{"compound": "GaVO4", "space_group": "Cmcm", "method": "CHGNet 0.3.0 (machine-learned potential)", "mean atomic volume [Å^3/atom]": 12.1}
{"compound": "ordered Ba0.5Sr0.5Al2O4", "space_group": "P-31m, no. 162", "system": "neutral interstitial Al, calculated in a cell of 42 atoms", "method": "DFT-r2SCAN", "M_tot per cell [μB]": 1, "largest atomic spin magnetic moment [μB]": 0.099}
{"compound": "sodium rhodium sulfide NaRhS2", "space_group": "P-3m1, no. 164", "method": "HSE12s", "computed direct gap Eg,dir [eV]": 2.548, "hole eff. mass (directional harmonic avg.) [mₑ]": 1.659}
{"compound": "titanium tungsten oxide TiWO3", "space_group": "C2/m, no. 12", "system": "(100) surface, slab thickness = 15.6 Å", "method": "DFT-r2SCAN", "mean nearest-neighbour (NN) spacing [Å]": 1.979, "film thickness t from the outermost nuclear positions [Å]": 15.47, "closest atom–atom distance [Å]": 1.788}
{"compound": "zirconium ruthenium nitride Zr4RuN2", "space_group": "Cmcm, no. 63", "system": "S substituting for N, 1 of 8 replaced", "method": "DFT-r2SCAN", "lattice parameter along the a axis [Å]": 3.325, "b [Å]": 11.27, "c [Å]": 11.94, "average distance from the impurity site to the 6 nearest atoms [Å]": 2.498, "change in cell volume per atom [%]": 2.866}
{"compound": "Ca-Sc-Ag compound Ca2ScAg3", "space_group": "P4/mmm, no. 123", "system": "neutral Ag vacancy defect (13-fold site), vs. pure elements, 24 atoms/cell", "method": "PET-OMAD-S (machine-learned potential)", "formation energy E_f [eV]": 1.25}
{"compound": "HfTi3Sn2", "space_group": "Amm2", "method": "PBEsol+DMFT", "highest long-lived on-site d-electron moment in the paramagnetic (PM) phase [μB]": 0.239, "largest instantaneous d-electron local moment [μB]": 1.698, "quasiparticle mass renormalization": 1.252}
{"compound": "Au3CuIn", "space_group": "P21/c", "method": "DFT-r2SCAN", "lattice parameter along the a axis [Å]": 7.324, "b [Å]": 5.601, "c [Å]": 8.780, "crystal density [g cm⁻³]": 14.86, "mean nearest-neighbour (NN) spacing [Å]": 2.688, "angle between the a and c axes of the conventional cell [deg]": 107.3}
{"compound": "ScTeI", "space_group": "Pmmn, no. 59", "system": "2D slab, 2 monolayers", "method": "mTASK", "computed direct gap Eg,dir [eV]": 1.834}
{"compound": "AgCu", "space_group": "Cmmm", "method": "DFT-PBEsol", "mean atomic volume [Å^3/atom]": 14.1}
{"compound": "TiRhP", "space_group": "P-62m", "system": "(10-10) surface, 5.4 Å film", "method": "DFT-PBEsol", "mean nearest-neighbour (NN) spacing [Å]": 2.409, "film thickness t from the outermost nuclear positions [Å]": 3.993, "closest atom–atom distance [Å]": 2.350}
{"compound": "Pd-Cu compound Pd5Cu4", "space_group": "I4/mmm, no. 139", "system": "(101) surface, slab thickness = 13.4 Å", "method": "DFT-PBEsol", "DOS within ~0.2 eV of EF [states/eV per atom]": 0.921}
{"compound": "platinum(IV) selenide", "space_group": "R-3m, no. 166", "system": "2D slab, 3 monolayers", "method": "HSE06+D3", "computed energy gap [eV]": 1.21, "experiment": "PtSe2 (layered 1T, P-3m1): band gap = 1.8 eV (monolayer, scanning tunneling spectroscopy)"}
{"compound": "calcium tin oxide Ca9Sn3O2", "space_group": "P-3m1, no. 164", "system": "neutral Ca vacancy defect (14-fold site), vs. pure elements, 28 atoms/cell", "method": "SOGGA11", "remark": "doubtful: it includes the strain energy of another functional's geometry", "formation energy E_f [eV]": 1.03}
{"compound": "Ca-Zn-In compound Ca4Zn3In", "space_group": "I4/mmm, no. 139", "system": "(100) surface, slab thickness = 10.4 Å", "method": "DFT-HSE06", "remark": "doubtful: it includes the strain energy of another functional's geometry", "γ_surf [J m⁻²]": 0.67}
{"compound": "calcium iridium phosphide CaIrP", "space_group": "P2_13, no. 198", "system": "(001) surface, slab thickness = 12.3 Å", "method": "DFT-r2SCAN", "work function φ [eV]": 3.87}